First-principles data

Q: What does r2SCAN+rVV10 give for SrCuPuSe3 (space group Cmcm, no. 63)?
A: The bandgap calculated with spin–orbit coupling (SOC) is 0.43 eV.

Task: estimate the HSE06 result for Cs3TmBi2Se6 (space group C2/m, no. 12) (remark: 4f levels left out).
Answer: bandgap calculated with spin–orbit coupling (SOC) 1.79 eV and calculated direct band gap with SOC 1.83 eV

Q: What does r2SCAN give for Li3Ho2BiSe6 (space group C2/m, no. 12) (remark: 4f levels left out)?
A: The bandgap calculated with spin–orbit coupling (SOC) is 2.09 eV and the calculated direct band gap with SOC is 2.18 eV.

Task: estimate the GW (G0W0 from HSE06) result for full-Heusler Ru2TiSi.
Answer: bandgap calculated with spin–orbit coupling (SOC) 0.39 eV
Measurements on it find a band gap of 0.24 eV (polycrystal).